Simulation summary

When Al3BiAsSb [P3m1] is calculated with PBEsol, the lowest optical-branch frequency at the BZ center (negative for an imaginary mode) is 35.68 1/cm. We ran GFN1-xTB (tight binding) on In3PAs2 [I-4m2] and found that its configurational energy (C2221 ordering taken as zero) is 2.958 meV/atom. When SnSi3O8 [Immm] is calculated with LDA (remark: doubtful: it includes the strain energy of another functional's geometry), the ΔHf is -2.7 eV atom⁻¹. When PbGa2Te4 [I-4m2] (under 3 GPa) is calculated with revPBE, the volume per atom is 31 Å^3/atom. We ran r²SCAN on LiBiSe3 [R-3c] (remark: doubtful: it includes the strain energy of another functional's geometry) and found that its ΔHf is -0.3 eV atom⁻¹. We ran HSE06@PBE on Cd2ZnCl6 [P-3m1] and found that its calculated band gap Eg is 4.9 eV. We ran PBEsol on a nanosheet of WNBr and found that its density of states within about 0.2 eV of the Fermi energy is 0.490 states/eV per atom. When NdNiAs [P63/mmc] is calculated with PBE, the volume per atom is 20 Å^3/atom. When In2AlAs2Sb [Imm2] (+1% uniaxial strain along [001]) is calculated with LDA, the energy relative to the unstrained structure is 0.419 meV/atom and the uniaxial stress σ (positive in tension) is 0.496 GPa. When CuSeO4 [Cmcm] (+0.75% [100] uniaxial strain) is calculated with SevenNet-0 (machine-learned potential), the energy relative to the unstrained structure is 0.207 meV/atom and the uniaxial stress σ (positive in tension) is 0.696 GPa. We ran HSE06 on a nanosheet of Al2TeSe (in the Ga2TeSe lattice) and found that its calculated minimum vertical band gap is 2.693 eV. When ScInN2 [P4/mmm] (+3% [001] uniaxial strain) is calculated with HSE03, the calculated band gap Eg is 1.3 eV. We ran MACE-MPA-0 (machine-learned potential) on CuCr4AlTe8 [F-43m] and found that its ΔHf is -0.3 eV atom⁻¹. When PdMg [P4/mmm] is calculated with PBEsol, the volume per atom is 15 Å^3/atom. In the lab, PdMg (Pm-3m) shows a volume of 15.78 Å³/atom (diffraction). When Ge2SeTe [P4/mmm] is calculated with PBEsol, the volume per atom is 24 Å^3/atom. When WMoN2 [Pmm2] (biaxially strained by +4.5% in the (010) plane, cell otherwise fixed) is calculated with PBE, the mean nearest-neighbour (NN) spacing is 2.224 angstrom, the min. N–1NN distance is 2.197 angstrom and the maximum distance from N to its first-shell neighbors is 2.328 angstrom. When Mg5Cd3Se8 [P222] is calculated with GLLB-SC, the CBM effective mass is 0.20 m0. We ran PBE on Si2CGe [P3m1] (+1.5% biaxial strain parallel to (0001)) and found that its cell parameter a is 3.524 angstrom, its unit cell dimension c is 17.70 angstrom, its crystallographic density Dx is 3.686 g/cm^3, its mean nearest-neighbour (NN) spacing is 2.071 angstrom, its min. Ge–1NN distance is 2.284 angstrom and its maximum distance from Ge to its first-shell neighbors is 2.407 angstrom. We ran r²SCAN on L10 MnGa [P4/mmm] and found that its net magnetic moment μ is 1.5 μB per atom. When BaCd2P2 [P-3m1] (biaxially strained by +1.6% in the (0001) plane, cell otherwise fixed) is calculated with LDA, the hole effective mass mh* harmonically averaged over directions is 0.142 m0, the energy relative to the unstrained structure is 5.556 meV/atom and the average in-plane stress (σxx + σyy)/2 (tensile > 0) is 2.354 GPa. When a nanosheet of WSe2 (in the TiSe2 lattice) is calculated with rev-vdW-DF2, the calculated band gap Eg is 0.0 eV. When InGaSc2N4 [R3m] (biaxially strained by +3% in the (0001) plane, cell otherwise fixed) is calculated with PBE, the hole effective mass mh* harmonically averaged over directions is 0.506 m0, the energy relative to the unstrained structure is 24.04 meV/atom and the average in-plane stress (σxx + σyy)/2 (tensile > 0) is 8.604 GPa. We ran PBEsol on a nanosheet of CrOCl (+0.8% in-plane biaxial strain) and found that its net magnetic moment μ is 1.0 μB per atom. We ran r²SCAN on Zn2STe [P6_3mc] (remark: without LO-TO splitting) and found that its top zone-centre optical mode is 329 1/cm.